First-principles data

Formula & Space group & Case & Functional & Remark & Result & measured \\
\hline
fluorite-type PtSn$_2$ & - & - & PBEsol & - & mean density of states in a window of roughly ±0.2 eV centred on E$_F$ 0.347 states/eV per atom; average electron speed at the Fermi level 8.807 10⁵ m/s & - \\
Sc2MnS4Cl2 & I4/mmm & - & PBE & - & mean density of states in a window of roughly ±0.2 eV centred on E$_F$ 0.547 states/eV per atom; spin polarization P close to the Fermi level 93.03 %; maximum spin magnetic moment on a single atom 3.349 μB & - \\
Ga$_2$GeSiO$_7$ & Cm, No. 8 & - & PBEsol0 & - & theoretical energy gap 4.97 eV & - \\
La$_4$N$_2$Te$_3$ & Pnnm, No. 58 & - & HSE06@PBE & - & theoretical minimum direct band gap 1.337 eV & - \\
La$_2$TaNbO$_8$ & P2, No. 3 & +1% uniaxial strain along [001] & PBEsol & - & harmonic mean of the directional hole effective masses 1.914 m_0; total energy per atom referenced to zero strain 0.693 meV per atom; σ (uniaxial, tension positive) 1.813 GPa & - \\
α-PbO & - & - & rev-vdW-DF2 & doubtful & harmonic mean of the directional hole effective masses 2.911 m_0 & - \\
GeSiP$_2$ & Cm, No. 8 & +1.5% biaxial strain in the (010) plane & PBEsol & - & theoretical energy gap 0.00 eV & - \\
Sb2Se2Te & R3m & - & PET-MAD-S 1.6+D3(BJ) (machine-learned potential) & without LO-TO splitting & highest-frequency Γ mode without LO–TO splitting 194 cm⁻¹ & - \\
HfZr & P$\bar{6}$m2, No. 187 & - & PBE & - & mean density of states in a window of roughly ±0.2 eV centred on E$_F$ 0.892 states/eV per atom; average electron speed at the Fermi level 3.323 10⁵ m/s & - \\
WMoO6 & - & sheet, -2% biaxial strain in its plane & PBEsol & - & electron effective mass m* 0.36 m_0 & - \\
ZnH2O2 & - & sheet & r²SCAN & - & electron effective mass m* 0.56 m_0 & - \\
PbZn$_3$Se$_2$Te$_2$ & Cm, No. 8 & +2.4% biaxial strain in the (010) plane, other dimensions held & HSE06@PBE & - & theoretical minimum direct band gap 1.885 eV & - \\
ordered Ba$_{0.5}$Sr$_{0.5}$HfO$_{3}$ & P4/mmm & (001) biaxial strain, ε = -1.5% & PET-OMAD-S (machine-learned potential) & - & total energy per atom referenced to zero strain 7.940 meV per atom; mean in-plane stress σ$_∥$ (positive = tensile) -6.238 GPa & - \\
K$_2$InGaSe$_4$ & I$\bar{4}$2m, No. 121 & on the lattice of Tl2InGaSe4 & mBJ & - & theoretical energy gap 2.97 eV & - \\
Ta$_2$As$_3$P & Cm, No. 8 & -1% uniaxial strain along [001] & PBEsol & - & softest optical mode frequency at q = 0 (negative if unstable) 125.4 cm⁻¹ & - \\
Sr$_4$RuIrO$_8$ & C2/m, No. 12 & -3% biaxial strain in the (010) plane & PBEsol & - & atomic volume 13.1 Å^3/atom & - \\
MoZrTaS6 & - & sheet, on the lattice of MoZrTaSe6 & r²SCAN & - & magnetic moment 0.33 μB per atom & - \\
Sc$_2$InGaO$_6$ & Cm, No. 8 & +1.2% biaxial strain in the (001) plane & PBEsol & - & theoretical energy gap 3.24 eV & - \\
cubic SrMoO$_3$ & - & at 2 GPa & r²SCAN & - & mean density of states in a window of roughly ±0.2 eV centred on E$_F$ 0.352 states/eV per atom & - \\
SrPbTi$_2$O$_6$ & Pmm2, No. 25 & +2.4% biaxial strain in the (100) plane, other dimensions held & PBEsol & - & softest optical mode frequency at q = 0 (negative if unstable) -56.78 cm⁻¹; direction-averaged optical dielectric constant 6.381; zero-frequency electronic refractive index (directional average) 2.526 & Pb0.5Sr0.5TiO3 (alloy): refractive index = 2.27 (film, at 532 nm) \\
MgSb$_2$O$_6$ & P4$_2$/mnm, No. 136 & - & PBEsol+D3(BJ) & doubtful: it includes the strain energy of another functional's geometry & heat of formation -1.91 eV atom⁻¹ & formation enthalpy = -1743 kJ/mol (bystromite (tetragonal), powder, 298.15 K, high-temperature oxide melt solution calorimetry) \\
Ge$_2$C & P3m1, No. 156 & at 6 GPa & PBEsol & doubtful: the k-mesh, or the interpolation on it, may be too coarse & average nearest-neighbour interatomic distance 2.071 Å; longest Ge bond length in the first coordination shell 2.685 Å & - \\
YAlN$_2$ & C2, No. 5 & - & HSE06@PBE & - & theoretical energy gap 3.13 eV & - \\
Pt$_2$Re$_2$S$_7$Se & P3m1, No. 156 & - & LDA & - & theoretical energy gap 0.00 eV & - \\
Pb$_2$ZrRuO$_6$ & P4/mmm, No. 123 & - & PBEsol & - & mass density 8.857 g/cm³; average nearest-neighbour interatomic distance 2.158 Å; unit cell dimension a 4.034 Å; unit cell dimension c 8.095 Å; avg. NN distance at the Pb site (12 neighbors) 2.856 Å & - \\
GaSb & P6$_3$/mmc, No. 194 & - & PW91 & doubtful: it includes the strain energy of another functional's geometry & energy difference ΔE with respect to the wurtzite phase 219.0 meV per atom & - \\
MgCl$_2$ & P4$_2$/mnm, No. 136 & -2% biaxial strain in the (001) plane & GW (G₀W₀@LDA) & - & theoretical minimum direct band gap 7.179 eV & unstrained MgCl2 (R-3m): band gap = 9.2 eV \\
MoSnS$_4$ & Cmmm, No. 65 & - & PBE & - & mean density of states in a window of roughly ±0.2 eV centred on E$_F$ 0.509 states/eV per atom & - \\
GdScSi$_4$ & I$\bar{4}$m2, No. 119 & - & MACE-MPA-0 (machine-learned potential) & - & C$_{44}$ 11.14 GPa; Poisson's ratio (Voigt–Reuss–Hill average) 0.381; v$_L$ (polycrystal) 4.873 km/s; transverse sound velocity v$_t$ of the polycrystalline aggregate 2.135 km/s; Debye temperature from elastic constants 273.8 K & - \\
NbN & P6$_3$mc, No. 186 & - & PBE & - & atomic volume 13.2 Å^3/atom & NbN (Fm-3m): volume = 10.47 Å³/atom (diffraction) \\
CdHgTe2 & P3m1 & - & PET-OMat-S (machine-learned potential) & - & softest optical mode frequency at q = 0 (negative if unstable) 24.49 cm⁻¹ & - \\
Ba$_2$ZrTiO$_6$ & Pmm2, No. 25 & +0.8% uniaxial strain along [100] & PET-OMat-S (machine-learned potential) & - & total energy per atom referenced to zero strain 0.589 meV per atom; σ (uniaxial, tension positive) 1.680 GPa & - \\